DFT results

compound	space group	case	lab value	method	result
NNbS	P21/m	-	-	DD-r²SCANH with spin-orbit coupling	energy by which the lowest direct gap exceeds the band gap with the DD-r2SCANH functional 0.00 eV
Be4Ca3Si4	I4/mmm	-	-	r2SCAN	ΔHf -0.3 eV per atom
NbSe3	P21/m	-	-	r²SCAN+rVV10	V/N 21 Å³ per atom
K2Hf3Se6	C2/m	-	-	r²SCAN+rVV10	net spin moment 0.0 Bohr magnetons per atom
Cu14ZnB22O33	Cm	-	-	r2SCAN	theoretical density 3.83 g/cm³; energy above the convex hull of competing phases 69 meV atom⁻¹; E_coh 6.02 eV per atom; total density of states (TDOS) at EF 0.07 per eV per atom
KNaO3Te	P-3	-	-	r2SCAN	theoretical density 3.83 g/cm³; energy above the convex hull of competing phases 26 meV atom⁻¹; E_coh 3.73 eV per atom
AgCuS	Cmcm	-	-	r²SCAN+rVV10	electron density-of-states effective mass 1.181 m₀; minimum directional electron effective mass 0.44 m₀; electron effective mass in the heaviest direction 0.605 m₀; energy separation to the next conduction band at the CBM 3.29 eV; hole density-of-states effective mass 0.752 m₀; smallest principal effective mass of holes 0.239 m₀
CrSe6Sn2Tl	Cmcm	-	-	r²SCAN+rVV10	net spin moment 0.0 Bohr magnetons per atom
Na2Li2Cu4S5	R-3m	-	-	r²SCAN, from the optical spectrum	free-carrier plasma energy 3.01 eV
Ba3NTl	Pnma	-	-	r2SCAN	signed spin polarisation of the current (majority +, minority −) 0.0 %; plasma frequency anisotropy ωp,max/ωp,mid 1.8
BaCd2Pb2	I4/mmm	-	-	r²SCAN+rVV10	frequency of the highest optical mode at q = 0 neglecting LO–TO splitting 114 1/cm; lowest optical phonon frequency -34 1/cm
Heusler Au2HfIn	-	-	-	r2SCAN	r2SCAN resistivity of a square wire of width 8 nm at 300 K 32.1 uOhm cm
C2GeNb2Ti	P63/mmc	-	-	PBEsol, quasi-harmonic to first order	orientationally averaged linear TEC α at T = 300 K (GGA-PBEsol) 6.8 ppm/°C; mean linear CTE (300–1000 K, PBEsol) 7.9 ppm/°C; Grüneisen γ (PBEsol, 300 K) 1.65; isochoric thermal pressure coefficient at 300 K calculated with the PBEsol functional 4.31 MPa/K
LaCoGe	P4/nmm	-	volume = 20.60 Å³/atom (diffraction)	r2SCAN	V/N 21 Å³ per atom
Au3Mg	P63/mmc	-	-	r2SCAN	net spin moment 0.0 Bohr magnetons per atom
AlNiScZn	F-43m	-	-	phonons alone in r²SCAN, at 300 K	electron mean free path λ at 300 K (r2SCAN) 6.4 nm
AlOSc3	Pm-3m	-	-	r2SCAN	logarithmically averaged phonon energy ħω_log 25.2 meV; r2SCAN London penetration depth λL in the clean limit 63 nm; intrinsic coherence length ξ0 from r²SCAN 684 nm; electron–phonon coupling constant times mean square phonon energy in r2SCAN 368 meV²
NaAgF2	Pmmn	-	-	r2SCAN	ΔHf -2.0 eV per atom
Mg7Pt2C	I4/mmm	-	-	r2SCAN	ΔHf -0.2 eV per atom
AlNa3P2	Ibam	-	-	r²SCAN+rVV10	highest photoelastic stress coefficient 18.73 per TPa; maximum acousto-optic figure of merit M2 for longitudinal waves 5.40 10⁻¹⁵ s³/kg; maximum Brillouin figure of merit n⁷p²/(ρv) 158.3 10⁻⁹ m² s/kg
CaTaO2N	Cc	-	-	r2SCAN	theoretical density 7.32 g/cm³; E_coh 6.71 eV per atom
NiPSr	P63/mmc	-	-	r2SCAN	ΔHf -1.0 eV per atom
BaMg2	Fd-3m	-	-	linear response in PBEsol	electron-phonon coupling constant λ 0.88
Cs2I6SbTl	R-3	-	-	r²SCAN+rVV10	electron density-of-states effective mass 0.80 m₀; minimum directional electron effective mass 0.35 m₀; electron effective mass in the heaviest direction 0.42 m₀; energy separation to the next conduction band at the CBM 0.00 eV; hole density-of-states effective mass 0.18 m₀; smallest principal effective mass of holes 0.17 m₀
La2STe2	Cmc21	-	-	r²SCAN+rVV10	net spin moment 0.0 Bohr magnetons per atom
CF2Nb2Pb	P-3m1	-	-	PBEsol	ΔHf -1.4 eV per atom
AsB3S3Se3	Pa-3	-	-	r2SCAN	net spin moment 0.0 Bohr magnetons per atom
K2PtSe2	Immm	-	-	r²SCAN+rVV10	ΔHf -1.1 eV per atom
MoO5Te	P21	-	-	r²SCAN+rVV10	V/N 14 Å³ per atom
CuGeZr	Pnma	(112) surface plane	-	r2SCAN	work function 4.2 eV
Ni2SnTb	P63/mmc	-	-	a learned potential, at 300 K with vibrations, on a structure that the potential relaxed and DFT didn't	vibrationally corrected equilibrium volume at 300 K (machine learning interatomic potential) 17.70 Å³ per atom
GeK2Se4Zr	I-42m	-	-	r2SCAN	net spin moment 0.0 Bohr magnetons per atom